Calculated properties

Formula & Symmetry & Functional & Remark & Cell volume per atom [Å³ per atom] & measured \\
\hline
Ga$_3$As$_2$Sb & I$\bar{4}$m2, #119 & PET-OMat-S+D3(BJ) (machine-learned potential) & - & 25 & - \\
ordered In$_{0.2}$Ga$_{0.2}$Al$_{0.6}$Sb & Cm, #8 & DFT (PBEsol) & - & 30 & - \\
perovskite KTaO$_3$ & - & DFT (PBE) & - & 13 & volume 12.69 Å³/atom (298 K, diffraction) \\
Si$_3$CGe$_2$ & I$\bar{4}$m2, #119 & DFT (PBEsol) & - & 17 & - \\
Ga7P4Sb3 & R3 & DFT (PBE) & - & 24 & - \\
Mg$_2$ZnCl$_6$ & C2/m, #12 & MACE-MPA-0+D3(BJ) (machine-learned potential) & - & 22 & - \\
AlCu & P4/mmm, #123 & DFT (PBEsol) & - & 13 & AlCu (C2/m): volume 14.03 Å³/atom (diffraction) \\
Mn$_3$ZnF$_8$ & P2/m, #10 & SevenNet-0 (machine-learned potential) & - & 13 & - \\
ordered Co$_2$Hf$_{0.5}$Zr$_{0.5}$Si$_2$ & Cmmm, #65 & MACE-MPA-0 (machine-learned potential) & - & 14 & - \\
phenacite-type Ge$_3$N$_4$ & - & DFT (PBE) & - & 13 & - \\
Pd$_6$Si$_2$Ge & P$\bar{6}$, #174 & DFT (PBEsol) & - & 14 & - \\
ordered In$_{0.5}$Ga$_{0.25}$Al$_{0.25}$Sb$_{0.75}$As$_{0.25}$ & Pm, #6 & DFT-LDA & - & 29 & - \\
Ni$_6$PSn$_2$ & P$\bar{6}$2m, #189 & DFT-LDA & - & 13 & - \\
ordered Zn$_{0.25}$Cd$_{0.75}$O & P$\bar{4}$3m, #215 & AM05 & - & 15 & - \\
Hf$_3$SeS$_5$ & P31m, #157 & PBE+D3(BJ) & - & 22 & - \\
Al5Sb4As & I-4 & DFT (PBE) & - & 29 & - \\
Pb$_3$SSe$_2$ & Immm, #71 & DFT (r2SCAN) & - & 29 & - \\
Ru$_2$Al$_3$ & I4/mmm, #139 & DFT (PBEsol) & - & 13 & - \\
TiSiO4 & C2 & PBE+U & - & 17 & - \\
CdAsSe$_3$ & R$\bar{3}$, #148 & PET-OMAD-S+D3(BJ) (machine-learned potential) & - & 23 & - \\
In$_6$As$_3$Sb$_2$P & P31m, #157 & PBE+D3 & - & 31 & - \\
cubic SrNbO$_3$ & - & DFT (PBEsol) & - & 13 & SrNbO3 (Pnma): volume 13.07 Å³/atom (diffraction) \\
Re$_3$S$_4$Cl & P$\bar{1}$, #2 & PBE+D3(BJ) & - & 20 & - \\
orthorhombic Cd$_2$SnO$_4$ & - & DFT (PBEsol) & - & 13 & volume 12.51 Å³/atom (diffraction) \\
Fe2PBr & P4mm & PBE+D3(BJ) & - & 18 & - \\
zircon-type YVO$_4$ & - & LDA+U & - & 13 & volume 13.28 Å³/atom (diffraction) \\
Co$_2$PtNi$_2$ & R3m, #160 & DFT (PBEsol) & - & 12 & - \\
bunsenite (NiO) & - & DFT (PBE) & not the ground state & 9 & volume 9.11 Å³/atom (diffraction) \\
Ti$_2$NiSn & Ama2, #40 & DFT (r2SCAN) & - & 16 & - \\
SnSiO4 & I41/amd & rigid-ion Morse (force field) & - & 11 & - \\
rock-salt HfN & Fm$\bar{3}$m, #225 & DFT (PBEsol) & - & 11 & volume 11.53 Å³/atom (diffraction) \\
In2GaP3 & Imm2 & SevenNet-0 (machine-learned potential) & - & 24 & - \\